crystal, symmetry, case, observed, method, remark, result
In₂GaAlP₄, "Cm, monoclinic", -, -, DFT (PBEsol), -, mean electron effective mass 0.12 m_e
B2 ScRu, Pm-3m, at 6 GPa, "ScRu (B2, Pm-3m) at ambient pressure: melting point 2473 K", DFT (PBEsol), -, density of states within about 0.2 eV of the Fermi level 0.876 states/eV per atom; mean Fermi velocity 5.367 10⁵ m/s; melting point 2176 K
face-centered cubic gold, -, -, "band gap 0 eV (a metal, no gap)", PBE+D3(BJ)+SOC, -, calculated band gap 0.00 eV
Ag₅CdAl₂, "Pmm2, orthorhombic", -, -, PET-OMAD-S (machine-learned potential), -, lowest optical phonon at the zone centre (negative if imaginary) 57.87 cm⁻¹
manganese antimonide, "P6₃/mmc, hexagonal", started as wurtzite, "ordered moment 3.3 μB (NiAs type, powder, for Mn, 293 K, magnetic form factor extrapolated to zero scattering vector, neutron diffraction)", DFT (PBEsol), -, density of states within about 0.4 eV of the Fermi level 0.723 states/eV per atom; spin polarisation near the Fermi level -10.82 %; largest spin moment on one atom 3.618 μB; energy relative to the P63/mmc structure 373.6 meV/atom
WC-type vanadium nitride, "P6̄m2, hexagonal", -, -, DFT (PBEsol), -, lowest optical phonon at the zone centre (negative if imaginary) 577.1 cm⁻¹
VTaC₂, "P6̄m2, hexagonal", -, -, MS2, -, formation energy -0.34 eV/atom
Ge₉SnSi₂, "Cm, monoclinic", +1.5% uniaxial strain along [010], -, r2SCAN meta-GGA, -, longest distance from Sn to its first shell of neighbours 2.608 Å; mean transverse strain -0.261 %
Ti₄S₄SeTe₃, "Pm, monoclinic", -, -, PBE+D3(BJ), -, volume 22.1 Å³/atom
Ca₄PBiO, "I4mm, tetragonal", -, -, DFT (PBE), -, bulk modulus 48 GPa
rock-salt titanium nitride, -, -, volume 9.51 Å³/atom (diffraction), DFT (PBE), -, volume 9.6 Å³/atom
TiMoN₂, "Pmm2, orthorhombic", -1% biaxial strain in the (100) plane, -, PET-OMat-S (machine-learned potential), -, "energy relative to the unstrained cell 3.942 meV/atom; mean in-plane stress, positive in tension -6.678 GPa"
Ga₆P₅As, "P4̄m2, tetragonal", -0.5% uniaxial strain along [100], -, PBEsol+SOC, -, calculated smallest direct gap 1.340 eV
HfSSe, -, "sheet, -1.6% uniaxial strain along a shortest lattice vector", -, SevenNet-0 (machine-learned potential), -, lowest optical phonon at the zone centre (negative if imaginary) 52.14 cm⁻¹
PdSe2, Pa-3, -, -, revTPSS, -, density of states within about 0.4 eV of the Fermi level 0.595 states/eV per atom
Ag2CoMnO4, I-4m2, -, -, LAK, -, net magnetic moment 0.95 μB/atom
L10 iron platinum, "P4/mmm, tetragonal", +1% biaxial strain in the (001) plane, -, SevenNet-0 (machine-learned potential), -, "energy relative to the unstrained cell 1.937 meV/atom; mean in-plane stress, positive in tension 2.127 GPa"
La2In, P63/mmc, +3% biaxial strain in the (0001) plane, -, r2SCAN meta-GGA, -, volume 34.3 Å³/atom
Ta₄CN₃, "R3̄m, rhombohedral", at 2.5 GPa, -, DFT (PBE), -, density of states within about 0.2 eV of the Fermi level 0.355 states/eV per atom
matlockite-type BaFI, P4/nmm, -, volume 28.74 Å³/atom (diffraction), DFT (PBE), -, volume 30.6 Å³/atom
LaOBiS₂, -, "two-dimensional (2D) nanosheet, -0.8% biaxial strain in its plane", -, HSE06@PBE, -, calculated band gap 1.29 eV
Na₂Li₂OS, "R3m, rhombohedral", -, -, MACE-MPA-0 (machine-learned potential), -, lowest optical phonon at the zone centre (negative if imaginary) 48.79 cm⁻¹
wurtzite ZnS, P63mc, +2.4% uniaxial strain along [11-20], unstrained ZnS (F-43m): highest zone-centre phonon 276.9 cm⁻¹ (inelastic neutron scattering at room temperature), Stillinger-Weber (force field), without LO-TO splitting, highest zone-center phonon frequency 470 cm-1
Ba2MnOs4Si4, Cmcm, -, -, DFT (PBE), -, largest spin moment on one atom 3.840 μB
Ga3AlN4, P3m1, -, "Ga3AlN4 (alloy, P63mc): band gap 3.95 eV (film, 106 nm, 300 K, spectroscopic ellipsometry)", HSE06@PBE, -, calculated band gap 3.62 eV
B3 aluminum phosphide, -, -0.8% biaxial strain in the (110) plane, "unstrained AlP (zincblende, F-43m): band gap 2.45 eV (298 K, indirect)", GW (G0W0 from LDA), -, calculated band gap 2.32 eV
cubic CaZrO3, Pm-3m, at 6 GPa, -, rSCAN, -, calculated band gap 3.94 eV
SnSi₄C₃Ge₂, "I4̄m2, tetragonal", -, -, DFT (PBEsol), -, formation energy 0.37 eV/atom
Ge2SSe, -, "sheet, +0.5% biaxial strain in its plane", -, DFT (PBEsol), -, mean distance to the nearest neighbour 2.442 Å; height between the outermost atoms 2.489 Å; shortest distance from Ge to its first shell of neighbours 2.369 Å; longest distance from Ge to its first shell of neighbours 2.644 Å
orthorhombic sodium hydroxide, -, -1.5% uniaxial strain along [100], -, HSEsol, -, calculated band gap 4.41 eV
LiAgAuSn, F-43m, -, -, DFT-LDA, -, volume 17.0 Å³/atom
Ga₂BiSe₄, "P4/nnc, tetragonal", -, -, HSEsol, -, calculated smallest direct gap 2.790 eV